At the r²SCAN+U level, Lu3CrO6 [R-3, rhombohedral] shows a calculated VBM–CBM gap of 3.3 eV.
At the HSE06 hybrid DFT level, AgSbS2 [C2, monoclinic] shows a calculated VBM–CBM gap of 0.6 eV. In the lab, AgSbS2 (miargyrite, monoclinic, Cc) shows a band gap of 1.72 eV (powder, diffuse reflectance spectroscopy).
At the r²SCAN+rVV10 level, MnSe2 [Pnnm, orthorhombic] shows a calculated VBM–CBM gap of 0.0 eV.
According to HSE06 hybrid DFT, TaNCl2 [P2_1/m, monoclinic] has a calculated VBM–CBM gap of 3.2 eV.
At the G0W0 with spin-orbit coupling level, Cs2SeBr6 [P-3m1, trigonal] shows a calculated VBM–CBM gap of 3.4 eV.
At the DFT (PBE) level, Al5C3N [P6_3mc, hexagonal] shows a calculated VBM–CBM gap of 0.8 eV. In the lab, Al5C3N (alloy, P63/mmc) shows a band gap of 2.2 eV.
According to HSE06 hybrid DFT, LiSbS2 [R-3m, rhombohedral] has a calculated VBM–CBM gap of 1.4 eV.
According to GW (G₀W₀@r²SCAN), K2Ag4Se3 [C2/m, monoclinic] (start: r²SCAN) has a calculated VBM–CBM gap of 0.8 eV.